According to r2SCAN, V12NiGa3 (Pmmm) has a formation enthalpy of -0.22 eV per atom.

According to r2SCAN+rVV10, HfMo31S64 (P-6m2) has a formation enthalpy of -1.00 eV per atom.

According to r2SCAN+U+rVV10, CaCuF4 (I4/mcm) has a formation enthalpy of -3.10 eV per atom.

When Li3AlH6 (R-3) is measured, the formation enthalpy is -311 kJ/mol, or -0.3223 eV/atom (most negative of the experimental literature values in a review). According to HSE06, alpha-Li3AlH6 has a formation enthalpy of -0.32 eV per atom.

According to r2SCAN, ZrMoP (P-62m) has a formation enthalpy of -1.07 eV per atom.

At the r2SCAN level, Mg3BN3 (P63/mmc) shows a formation enthalpy of -1.04 eV per atom.

At the r2SCAN level, melilite-type Ba2ZnGe2O7 shows a formation enthalpy of -2.38 eV per atom.

At the r2SCANh level, TlAg7Zn16Ga8S32 (I-42m) shows a formation enthalpy of -0.82 eV per atom.